DFT results

## InS (space group P63/mmc), sheet, 1 layer
PBE+D3(BJ)+SOC results
theoretical direct band gap: 1.934 eV
experimental value: bulk InS (orthorhombic, Pnnm): smallest direct gap = 2.58 eV (single crystal, 10 K, optical absorption)

## MgLiBi (space group F-43m), (110) surface, 4.6 Å film
rSCAN results
remark: doubtful: the cells may differ in a second way, such as a distortion that only some of them made, so their differences needn't come from the stated change
theoretical direct band gap: 1.395 eV
experimental value: bulk MgLiBi (antifluorite type, F-43m): band gap = 0.4 eV

## Sb2 Se2 Te1 (space group No. 160)
PBE0@PBE results
remark: doubtful: the step to a band edge, which was taken from another method's bands, may not hold here
theoretical direct band gap: 0.658 eV

## ordered In0.5Ga0.5P0.5Sb0.5 (space group No. 156)
HSE06+D3(BJ) results
theoretical direct band gap: 0.667 eV